DFT results

Within r2SCAN+U, CeMoO3 (Pnma) is found to have a cell volume per atom of 13.3 Å³/atom.
IrRh₄Zr (P4/mmm, no. 123) was studied in r2SCAN, where its cell volume per atom equals 14.8 Å³/atom.
FeIr₂Mn₃ (Imma, no. 74) was studied in r2SCAN, where its E_form equals -0.32 eV per atom.
Within r2SCAN+U+rVV10, CuO₁₀Zn₉ (P1, no. 1) (remark: the magnetic order is undecided) is found to have a highest magnetic moment on any atom of 0.70 Bohr magnetons.
Within r2SCAN+rVV10, CoGaSe₃ (P3m1, no. 156) is found to have a cell volume per atom of 20.3 Å³/atom.
When CrN (Fm-3m) is measured, the volume is 8.92 Å³/atom (diffraction). orthorhombic chromium(III) nitride (Pmmn, no. 59) was studied in PBEsol, where its cell volume per atom equals 8.4 Å³/atom.
Ba₃RhSe₅ (P2₁/c, no. 14) was studied in r2SCAN, where its density of states at the Fermi energy equals 0.15 per eV per atom.
Within r2SCAN+U+rVV10, AuCr2SbO4 (P3) is found to have an E_form of -1.75 eV per atom.